First-principles data

| crystal | symmetry | case | theory | heat of formation [eV per atom] | expt. |
|---|---|---|---|---|---|
| HfCoSn | P6̄2m, #189 | no spin | r²SCAN | -0.35 | - |
| LiCoPtAl₄ | P4/mmm, #123 | - | GGA-PBE | -0.57 | - |
| ThO(CN₂) | P2₁/m, #11 | - | r²SCAN | -1.73 | - |
| LiNi₂FeO₄ | P2/c, #13 | - | r2SCAN+U | -1.59 | - |
| BaGdScO₄ | P4/nmm, #129 | - | r²SCAN | -3.51 | - |
| RaVHO₂ | Cmcm, #63 | - | r2SCAN+U+rVV10 | -2.09 | - |
| BaCu2ThTe4 | C2/m | - | HSEsol | -1.09 | - |
| CoAlO3 | R3c | - | r2SCAN+U | -2.29 | - |
| Cs₂Co₃Cl₈ | Cmmm, #65 | - | r2SCAN+U+rVV10 | -1.43 | - |
| NiWO4 | P2/c | - | r2SCAN+U | -1.94 | formation enthalpy = -1130 kJ/mol (298 K, Kubaschewski's thermochemical tables) |
| strontium chromate | I4₁/amd, #141 | - | GGA-PBE | -2.43 | SrCrO4 (monoclinic, P21/c): formation enthalpy = -1435 kJ/mol |
| TlAlSiTe₄ | I222, #23 | - | HSEsol | -0.36 | - |
| LiMgP | P6₃mc, #186 | - | r²SCAN | -0.80 | - |
| SrSc₂F₈ | C2/m, #12 | - | r²SCAN | -4.25 | - |
| YIr2Si2 | I4/mmm | - | r²SCAN | -1.18 | - |
| Zr₃V₂GaAl₃ | P6₃/mcm, #193 | - | r²SCAN | -0.38 | - |
| Cs₂KMoF₆ | Fm3̄m, #225 | - | GGA-PBE | -2.65 | - |
| NaBS₂O₈ | P1, #1 | - | r²SCAN | -1.73 | - |
| V₅F₁₂ | C2/m, #12 | - | r2SCAN+U | -3.06 | - |
| ordered PBr₀.₅Cl₃.₅ | Cm, #8 | - | r2SCAN+D4 | -0.74 | - |
| MnTe2 | P-3m1 | - | r²SCAN | -0.40 | MnTe2 (Pa-3): formation enthalpy = -125.6 kJ/mol |
| O3-LiMoO₂ | - | - | r²SCAN | -2.00 | - |
| La₃Mn₄Sn₄ | Immm, #71 | - | r²SCAN | -0.56 | - |
| calcium pentafluoroaluminate | C222₁, #20 | - | r²SCAN | -4.00 | - |
| MgAl₂ | I4₁/amd, #141 | - | r²SCAN | 0.02 | - |
| Mg3W2B10 | Cmmm | - | GGA-PBE | -0.21 | - |
| NaGa₂AlF₆ | Fm3̄m, #225 | - | r²SCAN | -2.77 | - |
| gamma2-Mn₅Al₈ | R3m, #160 | - | r²SCAN | -0.24 | formation enthalpy = -40.8 kcal/mol (298 K) |
| HgTcO4 | R-3 | - | r²SCAN | -1.18 | - |
| Hg₄B₆O₁₁ | C2, #5 | - | r2SCAN+rVV10 | -1.92 | - |
| CaAu2O3 | Pccm | - | r²SCAN | -1.09 | - |
| Y₃NiGa₃Si₂ | P6̄2m, #189 | - | r²SCAN | -0.73 | - |